Formula & Symmetry & Case & Theory & Remark & Result & measured \\
\hline
AgHgF$_3$ (silver mercury fluoride) & Pm$\bar{3}$m, No. 221 & - & PET-OMat-S (machine-learned potential) & - & volume 18.7 Å³/atom & - \\
CoNi2Pd & P4/mmm & on the lattice of CoPt2Pd & WC & - & net magnetic moment 0.87 μB/atom & - \\
W$_2$B (tungsten hemiboride) & I4/mcm, No. 140 & at 3 GPa & PET-OMat-S (machine-learned potential) & - & volume 12.3 Å³/atom & W2B (I4/mcm) at ambient pressure: volume 12.26 Å³/atom (diffraction) \\
rock-salt hafnium(III) nitride & - & +2.4% uniaxial strain along [111], other dimensions held & DFT-r2SCAN & - & mean distance to the nearest neighbour 2.281 Å; shortest distance from Hf to its first shell of neighbours 2.281 Å; longest distance from Hf to its first shell of neighbours 2.281 Å & - \\
Al1 Ba1 F1 O4 Sr2 & I4/mcm, No. 140 & -1.6% biaxial strain in the (110) plane & DFT-HSE06 & - & volume 14.5 Å³/atom & - \\
CmPt2 & Fd-3m & - & DFT-PBEsol & - & lowest optical phonon at the zone centre (negative if imaginary) 46.30 cm⁻¹ & - \\
CaF2 & Fm-3m & +0.5% uniaxial strain along [111] & TASK & - & mean electron effective mass 2.23 m_e & - \\
WMn2In & P4/mmm & - & rMS-RPBEl & - & net magnetic moment 1.30 μB/atom & - \\
intermetallic Pd$_2$Co$_3$Pt$_2$Ni & I$\bar{4}$m2, No. 119 & +0.75% biaxial strain in the (100) plane & DFT-r2SCAN & - & volume 13.2 Å³/atom & - \\
V$_3$Cr$_3$Sb$_2$ (vanadium chromium antimonide) & R32, No. 155 & at 20 GPa & MS-PBEl & - & density of states within about 0.2 eV of the Fermi level 0.693 states/eV per atom & - \\
C2Cl3N & P21/c & at 1.5 GPa & r²SCAN+D4 & - & volume 18.7 Å³/atom & - \\
NiGe$_2$ (nickel digermanide) & I4/mmm, No. 139 & - & vdW-DF-cx & - & density of states within about 0.2 eV of the Fermi level 0.611 states/eV per atom; mean Fermi velocity 5.236 10⁵ m/s & - \\
ordered Cd$_{0.5}$Mg$_{0.5}$S$_{0.25}$Se$_{0.75}$ & P3m1, No. 156 & - & PET-OMAD-S (machine-learned potential) & without LO-TO splitting & highest zone-center phonon frequency 343 cm-1 & - \\
Mo$_2$FeGaN (molybdenum iron gallium nitride) & P4/mmm, No. 123 & - & DFT (LDA) & - & density of states within about 0.2 eV of the Fermi level 0.655 states/eV per atom; spin polarisation near the Fermi level -26.39 %; largest spin moment on one atom 1.349 μB & - \\
Mg2GdAg & I4/mmm & at 1.5 GPa & DFT-HSE06 & - & net magnetic moment 0.00 μB/atom & - \\
intermetallic SrPdTl & P$\bar{6}$2m, No. 189 & - & DFT-HSE06 & - & formation energy -0.64 eV/atom & - \\
La$_2$Sc$_3$LuO$_9$ (lanthanum scandium lutetium oxide) & P3m1, No. 156 & on the lattice of La2Y3LuO9 & DFT-HSE06 & - & mean distance to the nearest neighbour 2.250 Å; mean distance from the Sc site to its first shell of neighbours 2.315 Å & - \\
S1 Se7 Ta1 W3 & Cm, No. 8 & - & rev-vdW-DF2 & - & formation energy -0.66 eV/atom & - \\
Cr$_2$PdTe$_6$ (chromium palladium telluride) & P$\bar{3}$1m, No. 162 & - & WC & - & net magnetic moment 0.56 μB/atom & - \\
ordered CuIn$_{0.5}$Al$_{0.5}$S$_{1.5}$Te$_{0.25}$Se$_{0.25}$ & P1, No. 1 & at 2 GPa & DFT-HSE06 & - & longest distance from S to its first shell of neighbours 2.484 Å; change in volume -2.816 % & - \\
B19 TiAu martensite & - & at 7.5 GPa & DFT-PBEsol & doubtful & net magnetic moment 0.24 μB/atom & - \\
LiIBr2 & P63/mmc & - & DFT-PBEsol & - & density 4.023 g/cm³; mean distance to the nearest neighbour 2.716 Å; lattice constant a 4.168 Å; lattice constant c 16.11 Å; mean distance from the Li site to its 6 nearest neighbours 2.745 Å & - \\
C1 Ge10 Sn5 & P3m1, No. 156 & - & vdW-DF-C09 & - & calculated band gap 0.00 eV & - \\
ordered IrNiGe$_{0.5}$Si$_{0.5}$ & P4mm, No. 99 & - & MACE-MPA-0 (machine-learned potential) & without LO-TO splitting & highest zone-center phonon frequency 375 cm-1 & - \\
intermetallic HfIr & P4/mmm, No. 123 & - & DFT-PBEsol & - & density of states within about 0.2 eV of the Fermi level 0.749 states/eV per atom; mean Fermi velocity 5.158 10⁵ m/s; shear modulus (Hill average) 67.76 GPa; Young's modulus (Hill average) 184.9 GPa; elastic constant C11 304.2 GPa; elastic constant C12 161.0 GPa & - \\
Ru9Ni & P-6m2 & - & DFT-PBEsol & - & formation energy 0.03 eV/atom & - \\
fct PtFe & - & +1.6% biaxial strain in the (001) plane, other dimensions held & optB88-vdW & not the ground state & density of states within about 0.4 eV of the Fermi level 1.346 states/eV per atom; largest spin moment on one atom 2.956 μB & PtFe (P4/mmm): ordered moment 2.8 μB (for Fe, by neutron diffraction, on a bulk sample) \\
AgHg2GaTe4 & I-4 & - & MACE-MPA-0 (machine-learned potential) & - & formation energy -0.25 eV/atom & - \\
K$_2$NaTa$_3$O$_9$ (potassium sodium tantalum oxide) & P$\bar{3}$m1, No. 164 & -0.8% biaxial strain in the (0001) plane & DFT-HSE06 & - & strain normal to the (0001) plane 0.680 % & - \\
KBaAs (potassium barium arsenide) & P$\bar{6}$2m, No. 189 & - & SevenNet-0 (machine-learned potential) & - & volume 36.6 Å³/atom & - \\
Au4Ga3Pb3 & P3m1 & - & DFT-HSE06 & - & calculated band gap 0.00 eV & - \\
TiTa$_2$Ge$_2$ (titanium tantalum germanide) & P4/mbm, No. 127 & +4.5% shear strain between [001] and [100] & WC & - & density of states within about 0.2 eV of the Fermi level 0.346 states/eV per atom & - \\